First-principles data

## K3La2Sb3 (space group Cmcm)
r2SCAN+rVV10 results
cell volume per atom: 42 A^3/atom

## CO3V (space group R-3c)
GGA-PBE results
cell volume per atom: 10 A^3/atom

## RbMn4AsSe3 (space group Amm2)
r2SCAN+rVV10 results
cell volume per atom: 27 A^3/atom

## KSe2V (space group R-3m)
r²SCAN results
cell volume per atom: 24 A^3/atom

## KO8S2Tb (space group P-3m1)
r²SCAN results
cell volume per atom: 16 A^3/atom

## Ca2Ge2O7Sr (space group I4/mmm)
r²SCAN results
cell volume per atom: 11 A^3/atom

## LiTiCu2 (space group Fm-3m)
r²SCAN results
cell volume per atom: 13 A^3/atom

## Fe5Cl14 (space group P-1)
r2SCAN+rVV10 results
cell volume per atom: 22 A^3/atom

## LiBO2 (space group Pna21)
HSE results
cell volume per atom: 7 A^3/atom
observed: LiBO2 (P21/c): volume 9.26 Å³/atom (diffraction)

## Cu2Eu3P4Zn2 (space group P-3m1)
r²SCAN results
cell volume per atom: 20 A^3/atom
observed: volume 20.62 Å³/atom (diffraction)

## TlLaSiS4 (space group P21/m)
r2SCAN+rVV10 results
cell volume per atom: 25 A^3/atom

## I6Rb2Th (space group Fm-3m)
r2SCAN+rVV10 results
cell volume per atom: 46 A^3/atom

## Na2RuOsO6 (space group P21/c)
r²SCAN results
cell volume per atom: 11 A^3/atom

## I12MnW2Zr (space group P2/m)
r2SCAN+U+rVV10 results
cell volume per atom: 38 A^3/atom

## HfI6In2 (space group P21/c)
DFT-LDA results
cell volume per atom: 36 A^3/atom

## AgBS5Zn3 (space group P1)
r2SCANh results
cell volume per atom: 18 A^3/atom